## cubic intermetallic BaYAg₄ in F-43m, no. 216, on the lattice of BaYPt4
MS2 results
DOS near EF (about ±0.2 eV): 0.728 states/eV per atom

## MnGe in P213, +3% uniaxial strain along [001]
AM05 results
DOS near EF (about ±0.2 eV): 0.618 states/eV per atom
spin polarization near the Fermi level: 4.87 %
maximum local spin moment: 2.050 μ_B
lab value: unstrained MnGe (B20, P213): ordered moment 1.81 μB (for Mn, neutron powder diffraction)

## hexagonal titanium chromium ruthenium nitride (Ti₂CrRuN₄) in P-6m2, no. 187
r²SCAN results
DOS near EF (about ±0.2 eV): 0.599 states/eV per atom

## hexagonal yttrium germanide (YGe₂) in P6/mmm, no. 191
r²SCAN results
DOS near EF (about ±0.2 eV): 0.447 states/eV per atom
average Fermi velocity: 7.440 10⁵ m/s

## Y3CuO in P4/mbm
GGA-PBEsol results
DOS near EF (about ±0.2 eV): 0.769 states/eV per atom
shear modulus (VRH average): 47.73 GPa
Hill-averaged Young's modulus: 121.3 GPa
C11: 154.5 GPa
C12: 56.83 GPa
C13: 53.26 GPa

## tetragonal intermetallic Cu₂PtAl₃ in P4/mmm, no. 123
mBEEF results
DOS near EF (about ±0.2 eV): 0.237 states/eV per atom

## cubic intermetallic NiMg₃ in Pm-3m, no. 221
GGA-PBEsol results
DOS near EF (about ±0.2 eV): 0.426 states/eV per atom
average Fermi velocity: 7.444 10⁵ m/s
shear modulus (VRH average): 31.49 GPa
Hill-averaged Young's modulus: 80.63 GPa
C11: 78.50 GPa
C12: 52.45 GPa

## monoclinic intermetallic Pt₃AgCu₄ in P2/m, no. 10
WC results
DOS near EF (about ±0.2 eV): 0.399 states/eV per atom

## trigonal scandium titanium tin nitride (Sc₃TiSn₂N₂) in P3m1, no. 156, +1.6% biaxial strain in the (0001) plane, other dimensions held
r²SCAN results
DOS near EF (about ±0.2 eV): 0.408 states/eV per atom
E_strain: 7.931 meV atom⁻¹
⟨σ∥⟩ (tension positive): 4.668 GPa

## tetragonal intermetallic Co₄Pd in I4/mmm, no. 139, -0.75% biaxial strain in the (100) plane
GGA-PBEsol results
DOS near EF (about ±0.2 eV): 1.059 states/eV per atom
spin polarization near the Fermi level: -70.31 %
maximum local spin moment: 1.805 μ_B
E_strain: 1.590 meV atom⁻¹
⟨σ∥⟩ (tension positive): -3.242 GPa

## tetragonal intermetallic CaIrGa₆ in P4/mmm, no. 123
MS-PBEl results
DOS near EF (about ±0.2 eV): 0.334 states/eV per atom

## orthorhombic intermetallic Ta₃W₃Cr₂ in Immm, no. 71, on the lattice of Ta3W3Mo2
HSE results
DOS near EF (about ±0.2 eV): 0.499 states/eV per atom

## trigonal intermetallic Ni₂AuCuSn₄ in P-3m1, no. 164
SG4 results
DOS near EF (about ±0.2 eV): 0.418 states/eV per atom

## tetragonal gadolinium scandium silicide (GdScSi) in I4/mmm, no. 139
r²SCAN results
DOS near EF (about ±0.2 eV): 0.449 states/eV per atom
spin polarization near the Fermi level: 52.40 %
maximum local spin moment: 7.023 μ_B

## orthorhombic intermetallic Co₅Ni in Cmmm, no. 65
r2SCAN+rVV10 results
DOS near EF (about ±0.2 eV): 0.872 states/eV per atom
spin polarization near the Fermi level: -69.82 %
maximum local spin moment: 1.962 μ_B

## cubic intermetallic UAu₄Al in F-43m, no. 216
PBEsol+SOC results
DOS near EF (about ±0.2 eV): 1.277 states/eV per atom
maximum local spin moment: 2.109 μ_B
largest orbital moment magnitude on any atom: 3.032 μ_B

## monoclinic barium tungsten arsenide (BaWAs₃) in C2/m, no. 12
rMGGAC results
DOS near EF (about ±0.2 eV): 0.329 states/eV per atom

## hexagonal intermetallic Pd₃Fe in P6₃/mmc, no. 194
r2SCAN-L results
DOS near EF (about ±0.2 eV): 0.575 states/eV per atom
spin polarization near the Fermi level: -53.43 %
maximum local spin moment: 3.314 μ_B
lab value: Pd3Fe (Cu3Au type, Pm-3m): ordered moment 2.73 μB (for Fe, 300 K, neutron diffraction and magnetization)

## PtMoS4 in C2/m, on the lattice of PtMoSe4
LDA results
DOS near EF (about ±0.2 eV): 0.555 states/eV per atom

## hexagonal iron cobalt silicide (FeCoSi) in P6₃/mmc, no. 194
GGA-PBEsol results
DOS near EF (about ±0.2 eV): 1.043 states/eV per atom
spin polarization near the Fermi level: -43.41 %
maximum local spin moment: 1.883 μ_B

## monoclinic SnMgSSe in P2/m, no. 10, at 9 GPa
MVS results
DOS near EF (about ±0.2 eV): 0.068 states/eV per atom

## B2 AlRu in Pm-3m, no. 221, -0.8% biaxial strain in the (110) plane
LAK results
DOS near EF (about ±0.2 eV): 0.753 states/eV per atom
average Fermi velocity: 5.819 10⁵ m/s
E_strain: 2.208 meV atom⁻¹
⟨σ∥⟩ (tension positive): -3.326 GPa

## tetragonal Sc₂Na₂As₂O in I4/mmm, no. 139
optB88-vdW results
DOS near EF (about ±0.2 eV): 0.103 states/eV per atom

## tetragonal barium lanthanum ruthenium oxide (BaLaRu₂O₆) in P4/mmm, no. 123
MS2 results
DOS near EF (about ±0.2 eV): 0.387 states/eV per atom
spin polarization near the Fermi level: -90.44 %
maximum local spin moment: 1.083 μ_B

## tetragonal SiGe in I-4m2, no. 119
WC results
DOS near EF (about ±0.2 eV): 0.363 states/eV per atom
average Fermi velocity: 12.99 10⁵ m/s

## Ti4TaC5 in I4/m, at 15 GPa
GGA-PBEsol results
DOS near EF (about ±0.2 eV): 0.218 states/eV per atom

## hexagonal tin germanide (SnGe) in P6₃mc, no. 186
TPSS results
DOS near EF (about ±0.2 eV): 0.037 states/eV per atom

## tetragonal intermetallic Ti₂TaOs in P4/mmm, no. 123
WC results
DOS near EF (about ±0.2 eV): 0.891 states/eV per atom
average Fermi velocity: 3.892 10⁵ m/s

## rock-salt YSb in Fm-3m, on the lattice of USb
r²SCAN results
DOS near EF (about ±0.2 eV): 0.100 states/eV per atom

## Hf4MnPd3 in P4/mmm
BEEF-vdW results
DOS near EF (about ±0.2 eV): 0.835 states/eV per atom

## hexagonal tantalum niobium nitride (Ta₂NbN₃) in P-6, no. 174
LDA results
DOS near EF (about ±0.2 eV): 0.115 states/eV per atom

## tetragonal intermetallic FeNiPt₆ in I4/mmm, no. 139
rSCAN results
DOS near EF (about ±0.2 eV): 0.621 states/eV per atom
spin polarization near the Fermi level: -27.59 %
maximum local spin moment: 3.422 μ_B